Volume: theory against experiment

### Ho5Rh3 (P63/mcm)
| source | value | notes |
|---|---|---|
| DFT (r2SCAN) | 22.51 Å³/atom | calculated |
| measured | 22.50 Å³/atom | diffraction |

### C3H16Cd2N2O14S3 (P-1)
| source | value | notes |
|---|---|---|
| r2SCAN+rVV10 | 9.05 Å³/atom | calculated |
| measured | 9.49 Å³/atom | 293 K, diffraction |

### CdAu2F8 (P4/mcc)
| source | value | notes |
|---|---|---|
| DFT (r2SCAN) | 15.53 Å³/atom | calculated |
| measured | 15.55 Å³/atom | diffraction |

### Pb2NbO2(SeO3)2Cl (P21)
| source | value | notes |
|---|---|---|
| DFT-PBEsol | 16.45 Å³/atom | calculated |
| DFT-PBE | 17.74 Å³/atom | calculated |
| PBE0 | 17.22 Å³/atom | calculated |
| measured | 16.40 Å³/atom | 293 K, diffraction |